Calculated properties

DFT-PBEsol predicts that Au$_{3}$Ni (space group P4/mmm) (-1.5% (001) biaxial strain) (remark: without LO-TO splitting) has a maximum zone-center phonon frequency (no LO-TO splitting) of 221 cm-1. DFT-r2SCAN gives GeSi$_{3}$ (space group P3m1) (4 GPa) (remark: without LO-TO splitting) a maximum zone-center phonon frequency (no LO-TO splitting) of 521 cm-1. When Si0.75Ge0.25 (diamond-type random alloy, Fd-3m) is measured, the highest zone-centre phonon is 502 cm⁻¹ (film, 300 K, Raman scattering). PET-OMat-S (machine-learned potential) predicts that CuSc4AlTe8 (space group P-42m) (remark: without LO-TO splitting) has a maximum zone-center phonon frequency (no LO-TO splitting) of 294 cm-1. DFT-PBEsol gives In2BiSe (space group R-3m) (remark: without LO-TO splitting) a maximum zone-center phonon frequency (no LO-TO splitting) of 117 cm-1. DFT-HSE06 predicts that B2 AlFe (remark: without LO-TO splitting) has a maximum zone-center phonon frequency (no LO-TO splitting) of 336 cm-1. PET-MAD-S 1.6 (machine-learned potential) predicts that Ba$_{6}$S$_{2}$SeTe$_{3}$ (space group C2) (remark: without LO-TO splitting) has a maximum zone-center phonon frequency (no LO-TO splitting) of 185 cm-1. DFT-HSE06 gives NbW3 (space group P4/mmm) (remark: without LO-TO splitting) a maximum zone-center phonon frequency (no LO-TO splitting) of 270 cm-1. DFT-r2SCAN predicts that As$_{4}$Ga$_{2}$In$_{5}$Sb$_{3}$ (space group R3m) (-1.2% [0001] uniaxial strain) (remark: without LO-TO splitting) has a maximum zone-center phonon frequency (no LO-TO splitting) of 250 cm-1.